{"compound": "Nb3V2N5", "space_group": "Amm2", "method": "PBEsol", "volume [Å³/atom]": 9.8}
{"compound": "CaZrRh2In10", "space_group": "Pmmm", "system": "-1.2% uniaxial strain along [001]", "method": "PBE", "volume [Å³/atom]": 22.9}
{"compound": "cubic Ru₂CuP₂I₂", "space_group": "F4̄3m, no. 216", "system": "uniaxial strain ε = +0.5% along [111]", "method": "PBE", "volume [Å³/atom]": 21.5}
{"compound": "rock-salt zirconium mononitride", "system": "biaxial ε∥ = +2.4%, (001) plane", "method": "PET-MAD-S 1.6 (machine-learned potential)", "volume [Å³/atom]": 12.7, "expt.": "unstrained ZrN (Fm-3m): volume = 11.99 Å³/atom (diffraction)"}
{"compound": "monoclinic VTi₃Si₄", "space_group": "Pm, no. 6", "method": "PBE", "volume [Å³/atom]": 14.6}
{"compound": "trigonal Pb₃Se₂Te", "space_group": "P3̄m1, no. 164", "method": "PW91", "volume [Å³/atom]": 31.6}
{"compound": "Ge3SiO8", "space_group": "Cmmm", "system": "+1.5% biaxial strain in the (001) plane", "method": "rigid-ion Morse (force field)", "volume [Å³/atom]": 9.3}
{"compound": "triclinic SbTiNbO₆", "space_group": "P1̄, no. 2", "system": "biaxial ε∥ = -1%, (001) plane", "method": "PET-MAD-S 1.6 (machine-learned potential)", "volume [Å³/atom]": 12.1}
{"compound": "14H-SiC", "space_group": "P3m1", "method": "PET-OMAD-S (machine-learned potential)", "volume [Å³/atom]": 10.3, "expt.": "volume = 10.35 Å³/atom (diffraction)"}
{"compound": "CdZnS2", "space_group": "P3m1", "system": "-3% biaxial strain in the (11-20) plane", "method": "Stillinger-Weber (force field)", "volume [Å³/atom]": 21.4}
{"compound": "CsPbI2Br perovskite", "space_group": "P4/mmm", "method": "PET-OMAD-S (machine-learned potential)", "volume [Å³/atom]": 45.9, "expt.": "CsPbI2Br (P21/m): volume = 48.16 Å³/atom (295 K, diffraction)"}
{"compound": "hexagonal GaBNP", "space_group": "P6̄m2, no. 187", "system": "uniaxial strain ε = +2.4% along [112̄0]", "method": "revPBE+D3(BJ)", "volume [Å³/atom]": 14.3}
{"compound": "Ni3Zn3GaSb", "space_group": "Amm2", "system": "-2.4% biaxial strain in the (001) plane", "method": "PBEsol", "volume [Å³/atom]": 13.4}
{"compound": "Co2AgP2O8", "space_group": "P21/c", "method": "PBE+U", "volume [Å³/atom]": 12.4}
{"compound": "beta-Zn2V2O7", "space_group": "C2/m", "method": "MACE-MPA-0+D3(BJ) (machine-learned potential)", "volume [Å³/atom]": 12.5, "expt.": "volume = 12.71 Å³/atom (diffraction)"}
{"compound": "monoclinic ZnHg₄CdTe₆", "space_group": "Cm, no. 8", "method": "r2SCAN", "volume [Å³/atom]": 34.2}
{"compound": "trigonal MoNbS₂Se₂", "space_group": "P3m1, no. 156", "system": "biaxial ε∥ = +0.8%, (0001) plane", "method": "GFN1-xTB (tight binding)", "volume [Å³/atom]": 18.2}
{"compound": "Li2NbBiO6", "space_group": "R-3", "method": "PET-OMAD-S (machine-learned potential)", "volume [Å³/atom]": 11.2}
{"compound": "trigonal PbGe", "space_group": "P3m1, no. 156", "method": "PBE", "volume [Å³/atom]": 33.2}
{"compound": "monoclinic ordered Hf₀.₅Ti₀.₅O₂", "space_group": "Pc, no. 7", "system": "uniaxial strain ε = +0.75% along [001]", "method": "PBEsol", "volume [Å³/atom]": 10.6}
{"compound": "tetragonal TaSbO₅", "space_group": "I4mm, no. 107", "system": "pressure: 10 GPa", "method": "PET-MAD-S 1.6 (machine-learned potential)", "volume [Å³/atom]": 16.9}
{"compound": "Mg3ZnTe4", "space_group": "Cmmm", "method": "PBEsol", "volume [Å³/atom]": 25.3}
{"compound": "hexagonal ordered W₀.₂₅Mo₀.₇₅N", "space_group": "P6₃mc, no. 186", "system": "biaxial ε∥ = -2%, (0001) plane", "method": "PET-MAD-S 1.6 (machine-learned potential)", "volume [Å³/atom]": 9.8}
{"compound": "tetragonal lithium orthoantimonate", "space_group": "I4/mmm, no. 139", "system": "biaxial ε∥ = +2.4%, (001) plane", "method": "PBEsol", "volume [Å³/atom]": 9.4, "expt.": "unstrained Li3SbO4 (P2/c): volume = 9.49 Å³/atom (293 K, diffraction)"}
{"compound": "orthorhombic NbTaO₅", "space_group": "Pmm2, no. 25", "system": "uniaxial strain ε = -2% along [001]", "method": "PBE", "volume [Å³/atom]": 14.0}
{"compound": "monoclinic Zn₃HgCdTe₅", "space_group": "Cm, no. 8", "system": "ordered Cm structure with 67% unlike-atom pairs", "method": "Stillinger-Weber (force field)", "volume [Å³/atom]": 30.4}
{"compound": "triclinic In₂PO₅", "space_group": "P1̄, no. 2", "method": "MACE-MPA-0+D3(BJ) (machine-learned potential)", "volume [Å³/atom]": 12.8, "expt.": "volume = 12.28 Å³/atom (diffraction)"}
{"compound": "cubic ordered Zr₀.₂₅Ti₀.₇₅N", "space_group": "Pm3̄m, no. 221", "system": "uniaxial strain ε = -1% along [001]", "method": "PBEsol", "volume [Å³/atom]": 10.0}
{"compound": "CoNi3Si4", "space_group": "R3", "system": "-1% biaxial strain in the (0001) plane", "method": "PBE", "volume [Å³/atom]": 11.2}
{"compound": "tetragonal Mn₂Sr₂BaO₆", "space_group": "I4/mmm, no. 139", "method": "PBE+U", "volume [Å³/atom]": 14.8}
{"compound": "cubic elemental silver", "space_group": "Fm3̄m, no. 225", "method": "PBE", "volume [Å³/atom]": 17.9, "expt.": "volume = 17.06 Å³/atom (diffraction)"}
{"compound": "orthorhombic PbSrAsI", "space_group": "Pmm2, no. 25", "method": "PBE+D3(BJ)", "volume [Å³/atom]": 45.2}